{"compound": "Mg2SnO4 (magnesium orthostannate)", "space_group": "No. 12", "method": "PET-OMat-S (machine-learned potential)", "volume per atom [Å³ per atom]": 12.1}
{"compound": "RbCoF3 (rubidium cobalt fluoride)", "space_group": "No. 123", "method": "PET-OMat-S (machine-learned potential)", "volume per atom [Å³ per atom]": 14.6}
{"compound": "ZrSe2", "space_group": "R3m", "method": "r2SCAN+D3(BJ)", "volume per atom [Å³ per atom]": 25.5}
{"compound": "anti-CdI2-type tantalum hemicarbide", "system": "-1.5% biaxial strain in the (11-20) plane", "method": "r²SCAN", "volume per atom [Å³ per atom]": 13.6, "observed": "unstrained Ta2C (P-3m1): volume 13.77 Å³/atom (293 K, diffraction)"}
{"compound": "Ca2 Sn2 Zn1", "space_group": "No. 12", "method": "r2SCAN+SOC", "volume per atom [Å³ per atom]": 26.4}
{"compound": "O1 Rb2 Sb2 Se3", "space_group": "No. 1", "method": "r²SCAN", "volume per atom [Å³ per atom]": 34.3}
{"compound": "C12H4P2Se2", "space_group": "No. 2", "method": "r2SCAN+rVV10", "volume per atom [Å³ per atom]": 14.3}
{"compound": "Co3 Ge4 Ir1", "space_group": "No. 12", "method": "HSE12s", "volume per atom [Å³ per atom]": 13.6}
{"compound": "C4 Ge1 Si3", "space_group": "No. 38", "system": "at 12 GPa", "method": "vdW-DF3-opt2", "volume per atom [Å³ per atom]": 10.7}
{"compound": "Li4 P2 Pb1", "space_group": "No. 65", "method": "LDA", "volume per atom [Å³ per atom]": 17.2}
{"compound": "Y4Hf3Ge3O18", "space_group": "Cm", "method": "MACE-MPA-0 (machine-learned potential)", "volume per atom [Å³ per atom]": 13.0}
{"compound": "Ge3 Se1 Te2", "space_group": "No. 59", "system": "-2.4% uniaxial strain along [100]", "method": "BEEF-vdW", "volume per atom [Å³ per atom]": 27.5}
{"compound": "Ba1 Fe1 Ir1 O6", "space_group": "No. 149", "system": "at 1.5 GPa", "method": "PBEsol", "volume per atom [Å³ per atom]": 13.7}
{"compound": "Al2 As1 Ga4 N3 P2", "space_group": "No. 146", "system": "+0.8% biaxial strain in the (0001) plane", "method": "PBEsol", "volume per atom [Å³ per atom]": 15.7}
{"compound": "TlNO2 (thallium nitrite)", "space_group": "No. 152", "system": "+1.2% biaxial strain in the (0001) plane", "method": "r²SCAN", "volume per atom [Å³ per atom]": 16.5}
{"compound": "PbCdSn4S6", "space_group": "P2/m", "system": "at 6 GPa", "method": "PBEsol", "volume per atom [Å³ per atom]": 21.6}